At the GGA-PBE level, rhombohedral Bi2GaO6Sc (space group R3) shows an atomic volume of 13.4 Å³ per atom. Experimentally, unstrained Sb2Te3 (rhombohedral, R-3m) has a highest zone-centre phonon of 165 cm⁻¹ (Raman spectroscopy). According to MACE-MPA-0+D3(BJ) (machine-learned potential), rhombohedral Sb2Te3 (antimony(III) telluride) (space group R-3m) (-3% biaxial strain in the (0001) plane) (remark: without LO-TO splitting) has a highest Γ-point phonon frequency of 182 cm-1. According to PBE+U, K3CuCrO4 (space group Cmcm) has a formation energy from the elements of -1.57 eV atom⁻¹. According to rSCAN, In4BPAs4 (space group I4mm) (remark: doubtful) has a N(E) within ~0.2 eV of E_F of 0.364 states/eV per atom.